Simulation summary

tetragonal Hf4CuP(101) surface (No. 124), 4.0 Å thick film | PBEsol | surface energy σ: 2.0 J m⁻²
rhombohedral FeNi6(10-11) surface (No. 148), 8.2 Å thick film | r2SCAN | average nearest-neighbor distance ⟨dNN⟩: 2.392 angstrom | extent of the slab's atomic coordinates along the surface normal: 7.399 angstrom | minimum atomic pair distance r_min: 2.341 angstrom
MgSn3O4, neutral vacancy on the magnesium sublattice in a sheet, 32-atom simulation cell, with respect to the elemental phases | r2SCAN | formation enthalpy: 5.0 eV
rhombohedral GaAlSb2 (No. 160), tin atom occupying a gallium lattice site (site 2 of 2), 1/8 substitution | r2SCAN | cell parameter a: 4.394 angstrom | lattice parameter c: 42.80 angstrom | average nearest-neighbor distance at the 4-coordinate dopant site: 2.835 angstrom | relative change in mean atomic volume: 2.270 %
tetragonal Ni5Cu(101) surface (No. 123), 7.2 Å thick film | HSE06 | net magnetic moment μ: 0.7 μB/atom
tetragonal PdPtNi2GeTi (No. 99) | LDA | theoretical band-gap energy: 0.0 eV
tetragonal Zn2SeTe (No. 115), chlorine atom occupying a selenium lattice site, 1/8 substitution | r2SCAN | cell parameter a: 4.206 angstrom | lattice parameter c: 5.853 angstrom | average nearest-neighbor distance at the 4-coordinate dopant site: 2.663 angstrom | relative change in mean atomic volume: 1.268 %
monoclinic FrAgSnCl2F4 (No. 5) | PBEsol | theoretical band-gap energy: 2.4 eV
hexagonal CaRh3GaGe (No. 187), neutral gallium-on-germanium antisite, supercell of 36 atoms | r2SCAN | density of states N(E) averaged over approximately EF ± 0.4 eV: 0.456 states/eV per atom
monoclinic Ti8C3N4 (No. 12), boron atom occupying a carbon lattice site (site 2 of 2), 1/6 substitution | PBEsol | density of states N(E) averaged over approximately EF ± 0.4 eV: 0.329 states/eV per atom
hexagonal Mg2RhSi(11-20) surface (No. 194), 10.4 Å thick film | r2SCAN | density of states N(E) averaged over approximately EF ± 0.2 eV: 0.370 states/eV per atom
Mn2FeAl3 (P4/mmm) | r2SCAN | theoretical band-gap energy: 0.0 eV
monoclinic LiCa2RuO6 (No. 14), neutral ruthenium-on-lithium antisite, supercell of 40 atoms | PBEsol+DMFT | largest long-lived d-shell local moment in the paramagnetic state: 2.307 μB | maximum equal-time d-shell moment: 2.643 μB
tetragonal YAlSi(110) surface (No. 109), 7.2 Å thick film | PBEsol | density of states N(E) averaged over approximately EF ± 0.2 eV: 0.453 states/eV per atom
tetragonal BaNiSi (No. 129) | MACE-MPA-0 (machine-learned potential) | formation enthalpy: -0.5 eV atom⁻¹
trigonal Si5C3 (No. 156), neutral vacancy on the silicon sublattice (site 3 of 5), supercell of 32 atoms | GFN1-xTB (tight binding) | density of states N(E) averaged over approximately EF ± 0.4 eV: 0.146 states/eV per atom
tetragonal Mg2LaZn4(100) surface (No. 139), 3.5 Å thick film | BEEF-vdW (remark: doubtful: it includes the strain energy of another functional's geometry) | surface energy σ: 1.0 J m⁻²
hexagonal Hf6PtTe2 (No. 189) | PET-OMat-S (machine-learned potential) | formation enthalpy: -0.5 eV atom⁻¹
monoclinic Ta2Nb2RuCo7 (No. 12) | PBEsol | density of states N(E) averaged over approximately EF ± 0.4 eV: 1.438 states/eV per atom
Sb4O5Cl2 (P21/c), Se substituting for Cl, 1 in 8 | DSH | theoretical largest energy gap near the Fermi level: 2.086 eV | theoretical energy separation between the highest filled and lowest empty states: 1.899 eV | total spin moment per cell: 1 μB | largest atomic spin magnetic moment: 0.479 μB [expt.: undoped Sb4O5Cl2 (P21/c): band gap = 3.4 eV (powder, UV-vis absorption edge)]
BaMg, (101) film, about 12 Å thick, with Ca for the outermost Ba | PBEsol | theoretical band-gap energy: 0.0 eV
tetragonal CuAu23Si4 (No. 139) | r2SCAN | density of states N(E) averaged over approximately EF ± 0.4 eV: 0.300 states/eV per atom
rhombohedral SrLa2ZrO6 (No. 146), neutral strontium-on-lanthanum antisite (site 1 of 2), 70-atom simulation cell, with respect to the elemental phases | mBEEF (remark: doubtful: it includes the strain energy of another functional's geometry) | formation enthalpy: 4.2 eV
full-Heusler Co2FeAl | r2SCAN+rVV10 | density of states N(E) averaged over approximately EF ± 0.4 eV: 0.382 states/eV per atom | spin polarisation of the electronic states near the Fermi level: -3.92 % | largest atomic spin magnetic moment: 2.945 μB [expt.: CoFe0.5Al0.5 (Pm-3m): ordered moment = 2.68 μB (film, 10 nm, for Fe, 300 K, XMCD sum rules)]
ScNiP (Pnma) | WC | density of states N(E) averaged over approximately EF ± 0.4 eV: 0.283 states/eV per atom
orthorhombic Ba3Ge4(010) surface (No. 71), 12.4 Å thick film | r2SCAN+SOC (remark: doubtful: it includes the strain energy of another functional's geometry) | surface energy σ: 0.8 J m⁻²
rhombohedral RuRh2Co(11-20) surface (No. 166), 4.0 Å thick film | r2SCAN (remark: doubtful) | density of states N(E) averaged over approximately EF ± 0.2 eV: 1.135 states/eV per atom | spin polarisation of the electronic states near the Fermi level: -18.10 % | largest atomic spin magnetic moment: 2.231 μB
AlBiS2 (C2/m), Pb substituting for Al, 1 in 8 | LDA (remark: doubtful) | ΔE_sub: 3.3 eV
BaCu2Si (Pmmn), (100) surface, 12.5 Å film | vdW-DF3-opt2 | surface energy σ: 1.0 J m⁻²
CaCo2P2 (P3221), Rh substituting for Co (site 2 of 2), 1 in 12 | PBEsol | ΔE_sub: -0.2 eV
monoclinic LaLu5Nb2O14 (No. 12) | r2SCAN (remark: doubtful: the cell and its end members may not have kept one structure) | formation energy referenced to the Cmcm phases of La3NbO7 and Lu3NbO7: -23.89 meV/atom
cubic Rb3TeF (No. 221) | PET-MAD-S 1.6+D3(BJ) (machine-learned potential) | V/N: 33 Å3/atom